Computed values

* B2 ScRu, at 8 GPa: GGA-PBE calculated band gap 0.00 eV
* MgCd2ZnO4 [Pm]: GGA-PBEsol calculated band gap 0.49 eV
* ZrSiO4 (zirconium silicate) [P-42_1m]: LDA calculated band gap 2.52 eV; vs experiment: ZrSiO4 (phase not stated): band gap = 6.5 eV (approximate)
* WReO6 [Pmma]: HSE06 calculated band gap 0.00 eV
* Li2ZnSnS4 [I-42m], -1.5% uniaxial strain along [100]: r²SCAN calculated band gap 2.27 eV; vs experiment: unstrained Li2ZnSnS4 (Pc): band gap = 2.87 eV (powder, diffuse reflectance)
* KBiCl4, sheet: GGA-PBEsol calculated band gap 2.69 eV
* InS [C2/m]: PBE+D3(BJ) calculated band gap 0.78 eV; vs experiment: InS (β, orthorhombic, Pnnm): band gap = 2.07 eV (indirect)
* KAu4In6 [P-6m2]: GGA-PBEsol calculated band gap 0.00 eV